DFT results

| crystal | space group | case | measured | functional | remark | result |
|---|---|---|---|---|---|---|
| V3Al | P4/mmm | -2.4% biaxial strain in the (100) plane, other dimensions held | - | r²SCAN-L | - | density of states within about 0.2 eV of the Fermi level 0.774 states/eV per atom; mean Fermi velocity 2.653 10⁵ m/s; energy relative to the unstrained cell 20.42 meV/atom; mean in-plane stress, positive in tension -10.01 GPa |
| Rb$_{2}$CaZnF$_{6}$ | Fm$\bar{3}$m | - | - | PET-MAD-S 1.6 (machine-learned potential) | - | shear modulus (Hill average) 31.79 GPa; Young's modulus (Hill average) 82.12 GPa; elastic constant C11 119.2 GPa; elastic constant C12 38.84 GPa; elastic constant C44 27.17 GPa; Poisson's ratio (Hill average) 0.291 |
| LiO | P-62m | +2% uniaxial strain along [1-100] | unstrained LiO (P63/mmc): volume = 8.37 Å³/atom (diffraction) | LDA | - | volume 7.9 Å³/atom |
| MoFe$_{5}$ | C2/m | - | - | vdW-DF-cx | - | net moment 1.69 μB/atom |
| L10 NiFe | P4/mmm | +2.4% shear strain between [001] and [100] | unstrained Fe0.5Ni0.5 (alloy, Fm-3m): ordered moment = 2.6 μB (for Fe, neutron diffraction and magnetometry) | HISS | doubtful: it relaxed to a cell whose proportions differ from the given one's by over 8% | density of states within about 0.2 eV of the Fermi level 0.171 states/eV per atom; spin polarisation near the Fermi level 16.91 %; largest spin moment on one atom 3.329 μB; energy relative to the unstrained cell -71.97 meV/atom; shear stress -1.079 GPa |
| GaInS2 | R3m | - | - | r2SCAN | - | lowest optical phonon at the zone centre (negative if imaginary) 57.87 cm⁻¹ |
| Cu$_{2}$HgIn$_{2}$Se$_{5}$ | Cm | - | - | PBEsol+D3 | - | energy of formation -0.32 eV/atom |
| PbGaAlS$_{4}$ | P4/nbm | - | - | PBEsol | without LO-TO splitting | top optical phonon 470 cm-1 |
| V$_{2}$MoIr | P4/mmm | - | - | PBEsol | without LO-TO splitting | top optical phonon 291 cm-1 |
| B2Al3N3P2 | R3m | - | - | optPBE-vdW | - | calculated band gap 0.00 eV |
| C$_{2}$BiO$_{3}$ | C2/m | -0.8% (100) biaxial strain | - | TASK | - | calculated smallest direct gap 3.212 eV |
| AuCdI3 | C2/m | - | - | HSE06+D3(BJ) | - | calculated smallest direct gap 2.192 eV; hole mass (harmonic mean over directions) 0.990 m_e; shear modulus (Hill average) 7.07 GPa; Young's modulus (Hill average) 19.42 GPa; Poisson's ratio (Hill average) 0.372 |
| Sc$_{2}$PdGa$_{3}$ | P3m1 | - | - | PBEsol | - | energy of formation -0.74 eV/atom |
| hexagonal InAuTi4N2 | P-6m2 | - | - | PET-OMat-S (machine-learned potential) | - | lowest optical phonon at the zone centre (negative if imaginary) 62.83 cm⁻¹ |
| CuInSiS$_{4}$ | I$\bar{4}$ | - | - | r2SCAN | - | long-wavelength refractive index (mean over directions) 2.494 |
| MgHg$_{5}$Se$_{4}$Te$_{2}$ | P3m1 | with the lattice vectors of MgCd$_{5}$Se$_{4}$Te$_{2}$ | - | r2SCAN | - | calculated band gap 0.00 eV |
| Bi2Te3-type In$_{2}$Te$_{3}$ | - | -1.2% uniaxial strain parallel to [0001] | - | HSE06+D3(BJ) | without LO-TO splitting | top optical phonon 160 cm-1 |
| trigonal IrAgRb2Cl6 | P-3m1 | - | - | r2SCAN | - | calculated smallest direct gap 2.256 eV |
| LuSc$_{3}$Zn$_{2}$In$_{2}$ | I4mm | - | - | HSE12s | - | calculated band gap 0.00 eV |
| Cu$_{3}$In | I4/mmm | with the lattice vectors of Cu$_{3}$Al | - | HSE12 | without LO-TO splitting | top optical phonon 262 cm-1 |
| ZrRuPdGa | I$\bar{4}$m2 | - | - | PBEsol | - | bulk modulus 190 GPa |
| CdMoF$_{6}$ | R$\bar{3}$ | with the lattice vectors of ZnMoF$_{6}$ | - | BEEF-vdW | - | calculated band gap 0.18 eV |
| Al2SeS | Cm | - | - | rev-vdW-DF2 | - | volume 24.1 Å³/atom |
| MgTe | R$\bar{3}$m | +2% axial strain along [11$\bar{2}$0] at fixed cross-section | - | r²SCAN+rVV10 | - | energy relative to the unstrained cell 2.245 meV/atom; uniaxial stress, positive in tension 1.107 GPa |
| NaGaSnO4 | I-4 | - | - | LDA | doubtful: it relaxed to a cell whose proportions differ from the given one's by over 8% | elastic constant C33 32.92 GPa; elastic constant C44 18.50 GPa; Poisson's ratio (Hill average) 0.322; longitudinal speed of sound in a polycrystal 3.772 km/s; transverse speed of sound in a polycrystal 1.934 km/s; elastic Debye temperature 261.5 K |
| CsAcO$_{2}$ | P6$_{3}$/mmc | - | - | LDA (VWN) | doubtful | mean electron mass 0.57 m_e |
| As$_{4}$Se$_{3}$Te$_{3}$ | Cm | -2% (100) biaxial strain | - | M08-SO | - | calculated smallest direct gap 2.511 eV |
| FrNa2AsSe4 | I-42m | - | - | PET-MAD-S 1.6 (machine-learned potential) | - | bulk modulus 21 GPa |
| Eu$_{2}$FeH$_{6}$ | Fm$\bar{3}$m | - | - | r2SCAN | - | lowest optical phonon at the zone centre (negative if imaginary) 105.3 cm⁻¹ |
| GaSnSe | C2/m | - | - | rVV10 | - | volume 29.7 Å³/atom |
| Mn6InGaC2 | Fm-3m | - | - | PET-OMat-S (machine-learned potential) | - | shear modulus (Hill average) 67.85 GPa; Young's modulus (Hill average) 173.5 GPa; highest zone-centre vibration of the computed cell 650.6 cm⁻¹; energy of mixing from Mn3InC and Mn3GaC in the Pm-3m structure 10.69 meV/atom; Poisson's ratio (Hill average) 0.279; longitudinal speed of sound in a polycrystal 5.344 km/s |
| Pd$_{3}$In | Pm$\bar{3}$m | (111) plane strained biaxially by +1.5%, remaining dimensions unchanged | - | OFR2 | - | density of states within about 0.2 eV of the Fermi level 0.828 states/eV per atom; mean Fermi velocity 3.461 10⁵ m/s; energy relative to the unstrained cell 7.920 meV/atom; mean in-plane stress, positive in tension 5.210 GPa |